Computed values

Ag2CuAl2 (space group R3m), Cu-site Ni, 1/7 substitution
functional: r²SCAN+rVV10
substitutional energy: -0.15 eV

MgPb2S2Se (space group P-3m1), (11-20) surface, 8.1 Å film
functional: PBEsol
calculated band gap Eg: 1.51 eV

Nb2AlCo5 (space group C222)
functional: MACE-MPA-0 (machine-learned potential)
V/N: 12.8 Å³ per atom

RuRh2Co2Al5 (space group P2/m)
functional: r²SCAN
V/N: 12.5 Å³ per atom

GeSbTe3 (space group R3m)
functional: r²SCAN+rVV10
N(E) within ~0.2 eV of EF: 0.480 states/eV per atom

Pd3Se (space group Cmcm), (100) surface, 7.7 Å film
functional: optB88-vdW
N(E) within ~0.2 eV of EF: 0.607 states/eV per atom

TiIn (space group Pmma), (100) face, slab thickness = 9.7 Å
functional: LDA
N(E) within ~0.2 eV of EF: 1.518 states/eV per atom

ZnSnO3 (space group R32), neutral H interstitial, 40-atom cell
functional: LDA
calculated widest gap in the density of states around EF: 1.008 eV
calculated E_gap (HOMO-LUMO): 0.000 eV
experiment: undoped ZnSnO3 (R-3): band gap 3.7 eV (powder, optical absorption)

alpha-WP2, W-site vanadium, dopant: V, 16.7%
functional: r²SCAN
a: 8.481 Å
b-axis lattice constant: 3.181 Å
c-axis length: 7.404 Å
avg. dopant–NN distance (11 neighbors): 2.650 Å
relative change in volume per atom: -1.095 %

Hf8CN5 (space group Cm), neutral Hf vacancy (site 6 of 8), 28-atom simulation cell
functional: MS-B86bl
N(E) within ~0.4 eV of EF: 0.382 states/eV per atom

Ba2Pd6GeAs (space group R-3m)
functional: PBEsol
bulk modulus: 97 GPa

RaPdO2 (space group Cmcm), neutral O vacancy, 32-atom supercell, referenced to the pure elements
functional: LDA
remark: doubtful: it includes the strain energy of another functional's geometry
E_f: 3.18 eV

WPt6Au (space group P4/mmm), Cu substituting for Au, 1 in 4
functional: HSE06
N(E) within ~0.4 eV of EF: 0.499 states/eV per atom

ilmenite LiNbO3
functional: DD-RSH-CAM
calculated widest gap in the density of states around EF: 6.718 eV
calculated E_gap (HOMO-LUMO): 6.718 eV
experiment: LiNbO3 (R3c): band gap 3.76 eV (powder, diffuse reflectance)

In2Ga6P7As (space group Cm), neutral In vacancy (next to 4 P), 32-atom cell, from the pure elements
functional: PBEsol
remark: doubtful
E_f: 3.65 eV

SrCu4Sn2 (space group I4/mcm), Sr-site Ca, 1/4 substitution
functional: HSE06
N(E) within ~0.4 eV of EF: 0.232 states/eV per atom

Pt5Ni4Cu (space group P4/mmm), Pt-site Ga (site 1 of 3), dopant: Ga, 10%
functional: PBEsol+DMFT
long-time d-shell moment in the paramagnet (maximum over sites): 0.364 μ_B
max. d-shell μ_inst: 1.065 μ_B

HfNb3C2N2 (space group Cm), neutral C-on-N antisite (next to 2 Hf and 4 Nb), 32-atom supercell, referenced to the pure elements
functional: PBEsol
E_f: 1.74 eV

CrPd12Bi3 (space group P4/mmm), neutral Pd-on-Bi antisite (site 2 of 2), 32-atom supercell, referenced to the pure elements
functional: BEEF-vdW
remark: doubtful: it includes the strain energy of another functional's geometry
E_f: 0.38 eV

Pt3Ag (space group I4/mmm), Ag-site Pb, dopant: Pb, 11.1%
functional: r²SCAN
N(E) within ~0.4 eV of EF: 1.037 states/eV per atom

VPdS2 (space group P-6m2)
functional: r²SCAN
enthalpy of formation: -0.84 eV atom⁻¹

CaTlTeI (space group R3m), neutral Ca vacancy, 28-atom supercell, referenced to the pure elements
functional: HSE06
remark: doubtful: it includes the strain energy of another functional's geometry
E_f: 5.60 eV

Nb2Mo3 (space group P4/mmm), (110) face, slab thickness = 4.5 Å
functional: HSE06
remark: doubtful
N(E) within ~0.2 eV of EF: 1.087 states/eV per atom

NbSe2Br2 (space group C2/m), two-dimensional crystal, thickness of 2 layers
functional: HSE06+D3
remark: doubtful
harmonic average of the effective mass of holes over crystal directions: 2.867 m0